Task: estimate the r²SCAN with independent particles and G0W0's gap, at 589 nm result for CaF<sub>2</sub> (space group Fm-3m) (r2SCAN-optimized structure).
Answer: index of refraction (n) 1.43 and birefringence magnitude 0.000
Experimentally, CaF2 (Fm-3m) has a refractive index of 1.43 (fluorite, at 1000 nm). Experimentally, CaF2 (Fm-3m) has a size of the birefringence of 0.0025 (evaporated film, from columnar microstructure, optic axis normal to film).

Q: What does PBE0 give for monoclinic SmPO<sub>4</sub> (remark: of the electrons alone, at long wavelengths)?
A: The index of refraction (n) is 1.78 and the birefringence magnitude is 0.0640.

Q: What does GGA-PBEsol give for beryllonite (sodium beryllium phosphate) (space group P21/c) (remark: of the electrons alone, at long wavelengths)?
A: The index of refraction (n) is 1.60 and the birefringence magnitude is 0.0110.
Experiment gives NaBePO4 (P21/c) a refractive index of 1.558 (beryllonite, at 589 nm, single listed index) and a size of the birefringence of 0.009 (beryllonite, single crystal, at 589 nm).

Q: What does GGA-PBE give for GdScO3 (space group Pnma) (remark: of the electrons alone, at long wavelengths)?
A: The index of refraction (n) is 2.23 and the birefringence magnitude is 0.0617.
When GdScO3 (Pnma) is measured, the refractive index is 2.17 (film, ellipsometry at 400 nm).

Q: What does PBE0 give for PrScO<sub>3</sub> (space group Pnma) (remark: of the electrons alone, at long wavelengths)?
A: The index of refraction (n) is 2.06 and the birefringence magnitude is 0.0461.
In experiments on PrScO3 (Pnma), the refractive index is 2.2 (film, ellipsometry at 400 nm).

Q: What does r²SCAN+rVV10 with independent particles and HSE06's gap give for 2H-MoSe<sub>2</sub> (space group P6<sub>3</sub>/mmc) (at the r2SCAN+rVV10 geometry) (remark: at long wavelengths)?
A: The index of refraction (n) is 3.60 and the birefringence magnitude is 0.749.
When it is measured, the refractive index is 3.26 (2H, at 400 nm, Kramers-Kronig reflectivity) and the size of the birefringence is 1.44 (layered, uniaxial, at 1550 nm, optically negative, spectroscopic ellipsometry).

Task: estimate the HSE result for BiMn2O5 (space group Pbam) (on the r2SCAN+D4 structure) (remark: on the structure from r²SCAN+D4, of the electrons alone, at long wavelengths).
Answer: index of refraction (n) 2.52 and birefringence magnitude 0.260

Task: estimate the r²SCAN result for BaZnP<sub>2</sub>O<sub>7</sub> (space group P-1) (remark: of the electrons alone, at long wavelengths).
Answer: index of refraction (n) 1.69 and birefringence magnitude 0.0469

Task: estimate the HSE result for altaite (PbTe) (remark: of the electrons alone, at long wavelengths).
Answer: index of refraction (n) 4.66 and birefringence magnitude 0.000
When PbTe (Fm-3m) is measured, the refractive index is 5.5 (infrared, over 3.5-40 um).

Task: estimate the revPBE+D3 result for Ba3MgSb2O9 (space group P63/mmc) (remark: of the electrons alone, at long wavelengths).
Answer: index of refraction (n) 2.00 and birefringence magnitude 0.0356

Q: What does GGA-PBE give for NdPO<sub>4</sub> (space group P2<sub>1</sub>/c) (remark: of the electrons alone, at long wavelengths)?
A: The index of refraction (n) is 1.87 and the birefringence magnitude is 0.0830.
As measured, it has a refractive index of 1.86 (monazite, at 589 nm, greatest principal value, natural mineral).

Q: What does GGA-PBE give for thenardite (Na<sub>2</sub>SO<sub>4</sub>) (space group Fddd) (remark: of the electrons alone, at long wavelengths)?
A: The index of refraction (n) is 1.50 and the birefringence magnitude is 0.0152.
Measurements on it find a refractive index of 1.464 (at 589 nm, single value) and a size of the birefringence of 0.013 (thenardite).

Task: estimate the r²SCAN with independent particles and r²SCAN's gap, at long wavelengths result for Be<sub>3</sub>Al<sub>2</sub>Si<sub>6</sub>O<sub>18</sub> beryl (r2SCAN-optimized structure).
Answer: index of refraction (n) 1.57 and birefringence magnitude 0.00283
In experiments on it, the refractive index is 1.58 (beryl, single crystal, at 589 nm) and the size of the birefringence is 0.006 (beryl, aquamarine and emerald).

Q: What does LDA give for brown phase BaNd<sub>2</sub>CuO<sub>5</sub> (remark: of the electrons alone, at long wavelengths)?
A: The index of refraction (n) is 2.42 and the birefringence magnitude is 0.152.

Q: What does PBE0 give for YInO<sub>3</sub> (space group P6<sub>3</sub>cm) (remark: of the electrons alone, at long wavelengths)?
A: The index of refraction (n) is 1.94 and the birefringence magnitude is 0.0259.

Task: estimate the BLYP result for scheelite-type CaMoO<sub>4</sub> (space group I4<sub>1</sub>/a) (remark: of the electrons alone, at long wavelengths).
Answer: index of refraction (n) 1.94 and birefringence magnitude 0.00102
In the lab, it shows a refractive index of 1.97 and a size of the birefringence of 0.011 (powellite, at 589 nm).

Task: estimate the r²SCAN0 result for ZnGa<sub>2</sub>O<sub>4</sub> spinel (remark: of the electrons alone, at long wavelengths).
Answer: index of refraction (n) 1.86 and birefringence magnitude 0.000
Experiment gives it a refractive index of 2.074 (spinel, single crystal, at 300 nm, ellipsometry).

Task: estimate the r²SCAN result for CaTa<sub>4</sub>O<sub>11</sub> (space group P6<sub>3</sub>22) (at the r2SCAN+rVV10 geometry) (remark: of the electrons alone, at long wavelengths).
Answer: index of refraction (n) 2.18 and birefringence magnitude 0.0600

Task: estimate the r²SCAN+rVV10 result for zincblende AgI (remark: of the electrons alone, at long wavelengths).
Answer: index of refraction (n) 2.18 and birefringence magnitude 0.000
Measurements on it find a refractive index of 2.22 (sphalerite, at 589 nm). Measurements on AgI (iodyrite, P63mc) find a size of the birefringence of 0.01 (single crystal, at 589 nm).

Task: estimate the r²SCAN with independent particles and r²SCAN's gap, at long wavelengths result for AlAs (r2SCAN-optimized structure).
Answer: index of refraction (n) 2.90 and birefringence magnitude 0.000
As measured, it has a refractive index of 2.95 (at 850 nm).

Q: What does HSE give for MnNb2O6 (space group Pbcn) (on the r2SCAN+U structure) (remark: on the structure from r²SCAN+U, of the electrons alone, at long wavelengths)?
A: The index of refraction (n) is 2.20 and the birefringence magnitude is 0.109.

Q: What does PBE0 give for zinc-blende CdTe (space group F-43m) (remark: of the electrons alone, at long wavelengths)?
A: The index of refraction (n) is 2.64 and the birefringence magnitude is 0.000.
As measured, it has a refractive index of 2.67 (at 2000 nm).

Task: estimate the r²SCAN0 result for β-SiC (remark: of the electrons alone, at long wavelengths).
Answer: index of refraction (n) 2.46 and birefringence magnitude 0.000
Experimentally, it has a refractive index of 2.65 (cubic, at 589 nm). Experimentally, SiC (phase not stated) has a size of the birefringence of 0.043 (single crystal, at 589 nm).

Task: estimate the revPBE result for ceria (CeO<sub>2</sub>) (remark: of the electrons alone, at long wavelengths).
Answer: index of refraction (n) 2.82 and birefringence magnitude 0.000
Experimentally, CeO2 (Fm-3m) has a refractive index of 2.2 (fluorite, infrared).